MnP-type NiSi (Pnma): calculated and measured properties

Band gap: expt.: 0 eV (metallic, no gap) | calculated: r2SCAN 0.00 eV; MS1 0.00 eV; vdW-DF2 0.00 eV; AM05 0.00 eV; LAK 0.00 eV; HSE06 0.00 eV; PBE 0.00 eV; PBEsol 0.00 eV; BEEF-vdW 0.00 eV; vdW-DF-C09 0.00 eV; HSEsol 0.00 eV; PBEsol+SOC 0.00 eV; LDA 0.00 eV; MS2 0.00 eV
Debye temperature: expt.: 497 K (single crystal, calorimetric, T^3 term of the low-temperature specific heat) | calculated: HSE06 434.2 K; PET-OMat-S (machine-learned potential) 471.4 K; r2SCAN 564.1 K; PBEsol 546.6 K
Formation energy: expt.: -86.3 kJ/mol, or -0.447 eV/atom (formation enthalpy); -89.6 kJ/mol, or -0.464 eV/atom (formation enthalpy, 298 K) | calculated: RPA, on the r²SCAN structure -0.38 eV/atom; r²SCAN0 -0.446 eV/atom; r2SCAN -0.475 eV/atom; PBE0 -0.524 eV/atom; LDA -0.607 eV/atom; PBE -0.503 eV/atom; HSE06 -0.526 eV/atom; PBEsol -0.592 eV/atom; RPBE -0.464 eV/atom; rev-vdW-DF2 -0.503 eV/atom; the RPA on formation and cohesion (on r²SCAN's orbitals) -0.385 eV/atom; vdW-DF-cx -0.543 eV/atom; MACE-MPA-0 (machine-learned potential) -0.511 eV/atom; HSEsol -0.6 eV/atom